Calculated properties

DFT-PBEsol predicts that BaV₂MoO₈ (C2/m) has a volume of 16 Å³ per atom.
DFT-r2SCAN predicts that CoNiAuAgSn4 (Cm) has a volume of 20 Å³ per atom.
DFT-r2SCAN gives Ba2Cu2CoO2SeS (Cmmm) (remark: doubtful: the cell isn't fully relaxed) a volume of 18 Å³ per atom.
r²SCAN+D3(BJ) predicts that NH₄At (P4̄3m) has a volume of 14 Å³ per atom.
SevenNet-l3i5 (machine-learned potential) gives InAsS₃ (Immm) a volume of 27 Å³ per atom.
DFT-PBEsol predicts that Rb2KAt3 (P-3m1) has a volume of 50 Å³ per atom.
rVV10 predicts that VMoNbS₆ (Cm) has a volume of 19 Å³ per atom.
SevenNet-l3i5 (machine-learned potential) gives 4H-BaRuO₃ a volume of 14 Å³ per atom. When BaRuO3 (R-3m) is measured, the volume is 13.78 Å³/atom (diffraction).
rev-vdW-DF2 predicts that NiS₆F₂ (P1̄) has a volume of 19 Å³ per atom.
PET-OMAD-S (machine-learned potential) gives In₃Bi₃Se₇S (R3m) a volume of 29 Å³ per atom.
DFT (LDA) gives Sr₄SnS₅ (I4/m) a volume of 25 Å³ per atom.
DFT-PBEsol gives Sc₆Ir₃RhCu₂ (Cm) a volume of 16 Å³ per atom.
DFT-r2SCAN gives Fe₂PtNi₆ (C2/m) a volume of 11 Å³ per atom.
r²SCAN+rVV10 predicts that Sn₂Te₂Se (R3̄m) has a volume of 30 Å³ per atom.
PET-MAD-S 1.6+D3(BJ) (machine-learned potential) predicts that Fr₂NaAgS₂ (C2/m) has a volume of 34 Å³ per atom.
PET-OMat-S (machine-learned potential) predicts that CeNiAl₄ (Cmcm) has a volume of 18 Å³ per atom. As measured, it has a volume of 18.17 Å³/atom (diffraction).
DFT-HSE06 predicts that Sn₄Hg₂SeS₂Te₃ (Pm) has a volume of 30 Å³ per atom.
PET-MAD-S 1.6 (machine-learned potential) gives Ba₄N₄ClF (C2) a volume of 23 Å³ per atom.
PET-MAD-S 1.6 (machine-learned potential) predicts that Ga₂Al₂As₃Bi (Cm) has a volume of 25 Å³ per atom.
SevenNet-l3i5 (machine-learned potential) predicts that Ru2NiPtAl4 (Cmmm) has a volume of 13 Å³ per atom.
PBEsol+D3 gives Sr₆AsPSb₂ (Pmm2) a volume of 33 Å³ per atom.
DFT-HSE06 gives MgGaAlSe₂Te₂ (C2) a volume of 29 Å³ per atom.
DFT-r2SCAN predicts that Sc6RuTe2 (P-62m) has a volume of 22 Å³ per atom.
r²SCAN+rVV10 predicts that VNiGe (P21/m) has a volume of 12 Å³ per atom.
DFT-r2SCAN predicts that Au₃Sn₂Bi (P2₁/m) has a volume of 24 Å³ per atom.
DFT-r2SCAN gives PdCuAgAu₅ (C2/c) a volume of 16 Å³ per atom.
DFT-HSE06 predicts that CuCd₂GaTe₃S (Cm) has a volume of 29 Å³ per atom.
DFT-HSE06 predicts that LaAlGe2 (P-3m1) has a volume of 23 Å³ per atom.
PET-MAD-S 1.6 (machine-learned potential) gives Sc₃Ga₄Ge₂ (P6̄2m) a volume of 18 Å³ per atom.
MACE-MPA-0 (machine-learned potential) gives Sn₄Se₅ (I4/m) a volume of 28 Å³ per atom.
DFT-PBEsol predicts that Sr₃CaPd₄Ag₄ (Pmm2) has a volume of 21 Å³ per atom.
GFN1-xTB (tight binding) gives NbMoSe₄ (Cm) (remark: doubtful: it relaxed to a cell whose proportions differ from the given one's by over 8%) a volume of 19 Å³ per atom.